vdW-DF2 gives magnesium indium iron chloride (MgInFeCl6) in P312, no. 149 a calculated band gap of 0.0 eV.
DFT-PBEsol predicts that Pb5S2SeTe2 in I4mm, no. 107 (remark: without LO-TO splitting) has a highest zone-center phonon frequency of 214 cm⁻¹.
DFT-PBEsol gives Sc4CSb2 in I4/mmm, no. 139 a volume of 20 Å³ per atom.
DFT-PBEsol gives Ga2Al4AsSb5 in Pmm2, no. 25 a formation energy of -0.1 eV per atom.
DFT (r2SCAN) predicts that Mg3Cu2Cd2P4 in P-3m1 has a volume of 18 Å³ per atom.
SevenNet-l3i5 (machine-learned potential) gives Fe4CoAl5 in P4/mmm an elastic constant C44 of 131.8 GPa, a Poisson's ratio (Hill average) of 0.278, a longitudinal speed of sound in a polycrystal of 7.488 km/s, a transverse speed of sound in a polycrystal of 4.151 km/s and an elastic Debye temperature of 604.9 K.
DFT-PBEsol predicts that the Mn-Co-Ni compound Mn3Co4Ni5 in Pmm2, no. 25 has a density of 9.177 g/cm³, a mean distance to the nearest neighbour of 2.437 Å, a lattice constant a of 3.467 Å, a lattice constant b of 3.482 Å, a lattice constant c of 10.40 Å and a mean distance from the Mn site to its 12 nearest neighbours of 2.455 Å.
rev-vdW-DF2 gives Nb2SSeTe2 in P3m1, no. 156 (P3m1 configuration, 4% heteroatomic pairs) a density of states within about 0.4 eV of the Fermi level of 0.832 states/eV per atom and an energy relative to the P3m1 order with 8% unlike pairs of 11.49 meV/atom.
DFT (LDA) gives Pb2I3Br in P-3m1, no. 164 (cell parameters taken from Ba2I3Br) (remark: doubtful) a hole mass (harmonic mean over directions) of 0.925 m_e.
MACE-MPA-0 (machine-learned potential) gives the Nb-W-Mo compound Nb3WMo3 in Fmm2, no. 42 (remark: without LO-TO splitting) a highest zone-center phonon frequency of 237 cm⁻¹.
r2SCAN+D3(BJ)-ATM predicts that V4Si2CN in P-3m1 has a volume of 11 Å³ per atom.
HLE16 predicts that barium calcium manganese oxide (BaCaMnO4) in Fmm2, no. 42 has a largest spin moment on one atom of 3.348 μB.
GFN1-xTB (tight binding) gives Al5As4P in I-4 a lowest optical phonon at the zone centre (negative if imaginary) of 88.58 cm⁻¹.
r2SCAN+rVV10 gives iron titanium telluride (FeTi2Te4) in C2/m, no. 12 a formation energy of -0.5 eV per atom.
hybrid DFT (HSE06) predicts that ZrTiPd2Si2 in R3m (+2.4% biaxial strain in the (11-20) plane) has a calculated band gap of 0.8 eV.
GLLB-SC gives W2Mo2SSe7 in P3m1, no. 156 (under biaxial strain of +1.5% in the (0001) plane, other dimensions fixed) a calculated band gap of 0.5 eV.
PET-OMat-S (machine-learned potential) gives hafnium vanadium molybdenum germanide (HfV3Mo2Ge4) in Amm2, no. 38 a formation energy of -0.2 eV per atom.
DFT (r2SCAN) gives Pd2AgSn in Pmmm a reflectance at 589 nm of 62.38 %, a refractive index at 589 nm of 2.225, an extinction coefficient at 589 nm of 3.641, a refractive index at 193 nm of 1.358 and an extinction coefficient at 193 nm of 1.651.
DFT-PBEsol predicts that the Y-Ag-Al compound Y4AgAl3 in Pmm2, no. 25 has a volume of 24 Å³ per atom.
PET-OMat-S (machine-learned potential) gives manganese boride (MnB4) in Pnnm, no. 58 (uniaxial strain ε = +0.75% along [100]) a volume of 7 Å³ per atom. Experiment gives unstrained MnB4 (C2/m) a volume of 7.33 Å³/atom (diffraction).
r2SCAN-L predicts that uranium silicide (U3Si) in I4/mmm, no. 139 has a density of states within about 0.2 eV of the Fermi level of 2.159 states/eV per atom and an energy relative to the Pm-3m structure of -24.13 meV/atom.
GW (G0W0@r2SCAN) predicts that strontium calcium telluride (SrCaTe4) in P4/nbm, no. 125 has an onset of strong absorption (10 per μm) of 2.694 eV, a reflectance at 589 nm of 27.34 %, a refractive index at 589 nm of 3.192, an extinction coefficient at 589 nm of 0.000, a refractive index at 193 nm of 2.289 and an extinction coefficient at 193 nm of 1.848.
SCAN+rVV10 predicts that Ca4Sn2S3O5 in Pm, no. 6 has a calculated band gap of 1.2 eV.
PBEsol+DMFT predicts that the Fe-Co-Ni compound Fe5Co4Ni in P4/m, no. 83 (strained +3% in shear between [100] and [001]) has a largest lasting moment of a d shell in the paramagnet of 2.309 μB and a largest instantaneous moment of a d shell of 2.612 μB.